rVV10 predicts that ScGe2SbTe5 (space group P3m1, trigonal) (biaxially strained by -2.4% in the (0001) plane) has a calculated smallest valence-to-conduction band gap at the same k-point of 0.479 eV.
LDA predicts that Ag6ZnIn (space group P4/mmm, tetragonal) (remark: doubtful: the k-mesh, or the interpolation on it, may be too coarse) has a density of states N(E) averaged over approximately EF ± 0.2 eV of 0.299 states/eV per atom.
PBEsol gives KLaNBr (space group R3m, rhombohedral) a formation energy from the elements of -1.4 eV/atom.
MACE-MPA-0 (machine-learned potential) predicts that HfCo3B2 (space group P6/mmm, hexagonal) has a formation energy from the elements of -0.6 eV/atom.
PBE0@PBE predicts that InP (space group R-3m) has a calculated smallest valence-to-conduction band gap at the same k-point of 1.713 eV. Experiment gives InP (F-43m) a band gap of 1.35 eV (300 K).
LDA gives SrYGaO4 (space group I4mm) (at 12 GPa) an average electron effective mass of 0.55 m₀.
PBEsol gives CoNiF4 (space group P21/c) a cell length a of 5.567 Å, a lattice parameter b of 4.641 Å, a unit cell dimension c of 5.574 Å, a crystal density of 4.836 g/cc, an average nearest-neighbor distance of 1.986 Å and a lattice parameter β (conventional cell) of 112.6 degrees.
PBE+D3(BJ) predicts that LaVSe4 (space group P2/m, monoclinic) has a net magnetic moment μ of 0.3 Bohr magnetons per atom.
PBE+U gives BaGdGa (space group Pnma, orthorhombic) an atomic volume of 34 A^3/atom.
PBE+D3(BJ) predicts that tin diselenide (space group P-3m1, trigonal) (at the lattice parameters of SnS2) (remark: doubtful: the gap is so narrow that the bands may be crossed or inverted) has a calculated smallest valence-to-conduction band gap at the same k-point of 1.187 eV. Experiment gives unstrained SnSe2 (CdI2 type (C6), P-3m1) a smallest direct gap of 1.62 eV (direct transition, optical absorption).
rev-vdW-DF2 predicts that GaSBr (space group Pmmn, orthorhombic) has a bulk elastic modulus of 28 GPa.
PBEsol gives Pb3Hg3Se2Te4 (space group P3m1, trigonal) (remark: without LO-TO splitting) a maximum zone-center phonon frequency (no LO-TO splitting) of 155 cm^-1.
PBE+D3(BJ) gives W3MoS4Se4 (space group Cm, monoclinic) (+1.6% (100) biaxial strain, out-of-plane dimension fixed) a hole effective mass (harmonic mean over directions) of 0.729 m₀, an E_strained − E_unstrained of 7.329 meV/atom and an avg. in-plane stress (+ = tension) of 3.950 GPa.
PET-OMat-S (machine-learned potential) gives CoIrSi2 (space group P21) a GH of 80.08 GPa and an isotropic Young's modulus in the Voigt–Reuss–Hill (VRH) scheme of 215.6 GPa.
LDA predicts that ordered Cd0.5Zn0.5Se (space group P-4m2, tetragonal) has a calculated smallest valence-to-conduction band gap at the same k-point of 0.586 eV. In the lab, Cd0.5Zn0.5Se (alloy, F-43m) shows a band gap of 2.1 eV (experimental value quoted from Adachi's 2009 compilation).
LDA predicts that MgPbF4 (space group Pmn21, orthorhombic) has an atomic volume of 12 A^3/atom.
HSE06@PBE gives an atomically thin sheet of Ga4N3Cl3 (uniaxial ε = +2% along the shortest lattice translation) (remark: doubtful) an E_vac − E_CBM of 3.9 eV.
PBEsol predicts that MnFe5 (space group P-3m1, trigonal) (+1.5% (0001) biaxial strain, out-of-plane dimension fixed) has a net magnetic moment μ of 1.9 Bohr magnetons per atom.
PBE gives CuInAl (space group Amm2, orthorhombic) (+0.5% strain applied along the [100] axis) a longest Cu–neighbour distance in the first coordination sphere of 2.822 Å and an average strain perpendicular to the loading direction of -0.176 %.
PBE0@PBE predicts that alumina (space group R3m, rhombohedral) (-3% (0001) biaxial strain, out-of-plane dimension fixed) has a calculated band gap Eg of 7.1 eV. In experiments on unstrained Al2O3 (α, R-3c), the band gap is 8.8 eV (300 K).
PBEsol predicts that CaCdGeP2 (space group P63mc, hexagonal) (remark: doubtful) has an elastic stiffness coefficient c44 of 23.73 GPa, an isotropic Poisson ratio (VRH) of 0.353, a vL (polycrystal) of 4.279 km/s, a transverse wave speed cT in a polycrystalline solid of 2.041 km/s and a Debye temperature (elastic) of 241.5 K.
HSE06@PBE predicts that Na2CaOF2 (space group P4/mmm, tetragonal) has a calculated smallest valence-to-conduction band gap at the same k-point of 3.769 eV.
WC predicts that SnSi2O6 (space group C2, monoclinic) has an atomic volume of 13 A^3/atom.
PET-OMat-S (machine-learned potential) gives ordered Sn0.5Ge0.5Se (space group R-3m, rhombohedral) a lowest zone-centre optic mode frequency (negative when imaginary) of -78.46 cm^-1.